Computed values

cubic perovskite TiBaO3, shear strain of +5.4% between the [110] and [001] directions | GW (G0W0@LDA) | theoretical band gap 3.02 eV; vs experimental value: unstrained TiBaO3 (Pm-3m): band gap = 3.41 eV (thermal gap from high-temperature equilibrium conductivity (above 600 C), conductivity minimum vs PO2)
Bi (space group P63/mmc) | SevenNet-l3i5 (machine-learned potential) | mean atomic volume 31.5 A^3/atom; vs experimental value: Bi (R-3m): volume = 35.38 Å³/atom (diffraction)
Ge3Si (space group P-4m2) | rVV10 (remark: doubtful: the gap is so narrow that the bands may be crossed or inverted) | theoretical band gap 0.03 eV
Ti2IrPtSi4 (space group Pm), +1% uniaxial strain along [010], other dimensions held | r²SCAN+rVV10 | electronic DOS in a window of about ±0.2 eV centered on the Fermi energy 0.423 states/eV per atom
Pb3HfZr2O9 (space group P3m1) | LDA | CBM effective mass 0.36 m0
Sn3Ge5C2 (space group Imm2), +1.5% biaxial strain parallel to (001) | PBE (remark: doubtful: the k-mesh, or the interpolation on it, may be too coarse) | electronic DOS in a window of about ±0.2 eV centered on the Fermi energy 0.181 states/eV per atom
LiHV2O6 (space group R3) | PET-OMAD-S (machine-learned potential) | mean atomic volume 8.5 A^3/atom
B1 YAs, in the YP lattice | SevenNet-l3i5 (machine-learned potential) | arithmetic mean of the Voigt and Reuss shear moduli 51.56 GPa | Hill-averaged Young's modulus 133.3 GPa | elastic stiffness c11 225.4 GPa | elastic stiffness c12 47.89 GPa | elastic stiffness c44 35.26 GPa
Pb3SSe2 (space group Immm), under biaxial strain of +2.4% in the (001) plane, other dimensions fixed | PBE (remark: without LO-TO splitting) | ω_max(Γ) 162 cm^-1
sodium lithium niobium oxide (NaLiNb2O6) (space group R3) | PBEsol | lattice parameter along the a axis 5.335 Å | cell length c 13.80 Å | mass density 4.565 g/cm³ | average nearest-neighbor distance ⟨d_NN⟩ 1.957 Å
zirconium titanium silicide (ZrTiSi4) (space group F222) | PET-MAD-S 1.6 (machine-learned potential) | mean atomic volume 15.3 A^3/atom
magnesium manganese selenide (MgMn2Se3) (space group Cmcm) | LDA | magnetic moment 0.00 μB per atom
WTaS2Se2 (space group P3m1) | LDA | mean atomic volume 18.9 A^3/atom
WVS4, sheet, -3% biaxial strain in its plane | r2SCAN | electronic DOS in a window of about ±0.2 eV centered on the Fermi energy 0.506 states/eV per atom
B20 MnSi (space group P213), +3% uniaxial strain along [110] | PBE | mass density 5.840 g/cm³ | average nearest-neighbor distance ⟨d_NN⟩ 2.299 Å | shortest Si–X distance (X in the first shell) 2.279 Å | distance from Si to its farthest first-shell neighbor 2.883 Å | mean transverse normal strain -0.639 %; vs experimental value: unstrained MnSi (P213): density = 5.9 g/cm³ (288 K)
vanadium gallium oxide (V2GaO4) (space group Fd-3m), -1% biaxial strain parallel to (110) | PET-MAD-S 1.6 (machine-learned potential) | mean atomic volume 10.0 A^3/atom